B3 AlP, +1.2% uniaxial strain along [110] by DFT-LDA (remark: doubtful: the result may have an error that comes from the set-up or the analysis) => effective mass of electrons 0.33 mₑ
ordered Sc₀.₆Al₀.₄N (C2/m), -3% biaxial strain in the (100) plane by DFT (PBEsol) (remark: doubtful: the gap is so narrow that the bands may be inverted) => effective mass of electrons 0.27 mₑ
zinc-blende ZnO, +1.5% uniaxial strain along [111] by PET-OMat-S (machine-learned potential) => atomic volume 12.5 Å³ per atom; vs experiment: unstrained ZnO (P63mc): volume = 11.90 Å³/atom (293 K, diffraction)
intermetallic CuAl₃ (C2/m) by r2SCAN meta-GGA => atomic volume 14.7 Å³ per atom
alpha-FeSO₄ by MACE-MPA-0 (machine-learned potential) => atomic volume 12.3 Å³ per atom; vs experiment: FeSO4 (Pnma): volume = 11.81 Å³/atom (293 K, diffraction)
intermetallic NbW₂Mo₂ (Cm), +3.6% biaxial strain in the (001) plane, other dimensions held by DFT (PBE) => density of states N(E) averaged over approximately E_F ± 0.2 eV 0.495 states/eV per atom, total energy per atom referenced to zero strain 69.27 meV atom⁻¹, average in-plane stress (tensile positive) 17.63 GPa
B1 HfN by r2SCAN meta-GGA => single-crystal elastic constant C44 130.5 GPa, Hill-averaged Poisson ratio 0.255, isotropic aggregate V_P 6.110 km/s, polycrystalline transverse sound velocity 3.503 km/s, θ_D from the mean sound velocity 513.7 K; vs experiment: C44 = 150 GPa (295 K, neutron scattering), Poisson's ratio = 0.25 (cubic), Debye temperature = 421 K (calorimetric)
Ba2BiTaO6 (C2/m), -0.5% biaxial strain in the (001) plane by PBE0@PBE => calculated bandgap energy 4.20 eV; vs experiment: Ba2BiTaO6 (R-3): band gap = 3.2 eV (film, 40 nm, optical absorption)
BN, 2D sheet, +3% biaxial strain in its plane by non-SCC DFTB+LJ (tight binding) (remark: without LO-TO splitting) => highest-frequency Γ mode without LO–TO splitting 1146 1/cm
Ti3Ta3Al2C4 (P-3m1), +2.4% biaxial strain in the (0001) plane by MACE-MPA-0 (machine-learned potential) => total energy per atom referenced to zero strain 18.56 meV atom⁻¹, average in-plane stress (tensile positive) 9.168 GPa
WMo₂S₆ (tungsten molybdenum sulfide) (P3m1), -2% uniaxial strain along [11-20] by PBE+D3(BJ) (remark: doubtful) => effective mass of electrons 0.58 mₑ
In₂Ga₂As₃P (P3m1) by DFT (PBEsol) => lattice parameter a 4.104 Å, unit-cell parameter c 13.56 Å, theoretical density 5.245 g/cc, average distance from each atom to its closest neighbor 2.480 Å, minimum first-shell distance around As 2.467 Å, longest As–neighbour distance in the first coordination sphere 2.635 Å
SnC7 (P-43m), on the lattice of GeC7 by DFT (PBE) => lowest optical phonon frequency at Γ (imaginary shown as negative) 308.1 1/cm, orientationally averaged electronic relative permittivity ε_r,∞ 7.447, mean long-wavelength refractive index 2.729, extraordinary minus ordinary refractive index 0.000
sphalerite-type CdTe, +1.5% shear strain between [110] and [001] by DFT (PBEsol) (remark: without LO-TO splitting) => highest-frequency Γ mode without LO–TO splitting 142 1/cm; vs experiment: unstrained CdTe (F-43m): highest zone-centre phonon = 141 cm⁻¹ (Raman scattering)
BP (P63/mmc) by optB88-vdW => B_0 74 GPa; vs experiment: BP (zinc blende, F-43m): bulk modulus = 173 GPa (elastic measurements)
YGaN₂ (yttrium gallium nitride) (P4̄m2), on the lattice of InGaN2 by PET-MAD-S 1.6 (machine-learned potential) (remark: without LO-TO splitting) => highest-frequency Γ mode without LO–TO splitting 689 1/cm
ordered Si₀.₅Ge₀.₂₅Sn₀.₂₅ (P4̄m2) by HSE06 hybrid DFT => calculated bandgap energy 0.70 eV
FeNbTe₃ (iron niobium telluride) (P2₁/m), no spin by PBE+D3(BJ) => density of states N(E) averaged over approximately E_F ± 0.2 eV 0.897 states/eV per atom, relative energy vs. the run started from ferromagnetic order 265.5 meV per Fe atom
CsCl-type CoSi (Pm3̄m), on the lattice of CoAl by DFT (PBE) => magnetization M 0.33 μ_B/atom
AuCuInBi (P3m1) by DFT (PBEsol) (remark: without LO-TO splitting) => highest-frequency Γ mode without LO–TO splitting 198 1/cm
ZnSiN₂ (P3m1) by optB88-vdW => calculated bandgap energy 0.67 eV
BiAsSe₄ (I4₁/a) by r2SCAN meta-GGA (remark: doubtful: it includes the strain energy of another functional's geometry) => ΔH_f 0.03 eV per atom
Ge3C (Cm) by DFT-LDA (remark: doubtful: it includes the strain energy of another functional's geometry) => ΔH_f 0.57 eV per atom
NbWTe₄ (niobium tungsten telluride), 2D sheet, +3% uniaxial strain along a shortest lattice vector, other dimensions held by revPBE (remark: doubtful: the average over energy may be far from the value at the Fermi level itself, and can even change the other way) => density of states N(E) averaged over approximately E_F ± 0.2 eV 0.663 states/eV per atom
Cd2BeSe3 (P3m1) by DFT (PBEsol) => B_0 56 GPa
In₆WO₁₂ (indium tungsten oxide) (R3̄), +4.5% biaxial strain in the (0001) plane, other dimensions held by DFT (PBEsol) => effective mass of electrons 0.21 mₑ
ordered Zr₀.₂₅Ti₀.₇₅O₂ (P4̄m2), -1.2% biaxial strain in the (110) plane by GW (G₀W₀@PBEsol) => calculated bandgap energy 3.65 eV
Ca₂NCl (P3̄m1) by DFT (PBEsol) => calculated lowest direct bandgap 2.182 eV
BiGe₂SbS₅, 2D sheet, on the lattice of InGe2SbS5 by HSE06@PBE => calculated bandgap energy 1.07 eV
ordered TiSi₀.₅Ge₀.₅ (Pmma), +4.5% biaxial strain in the (100) plane by DFT (PBEsol) => lattice parameter a 6.202 Å, lattice constant b 3.648 Å, unit-cell parameter c 6.275 Å, theoretical density 4.596 g/cc, average distance from each atom to its closest neighbor 2.608 Å, minimum first-shell distance around Ge 2.608 Å
Nb3Zn (Pmm2) by DFT (PBEsol) => density of states N(E) averaged over approximately E_F ± 0.2 eV 0.980 states/eV per atom
VZrSe₄ (vanadium zirconium selenide), 2D sheet, +2.4% biaxial strain in its plane by DFT (PBEsol) => workfunction 5.60 eV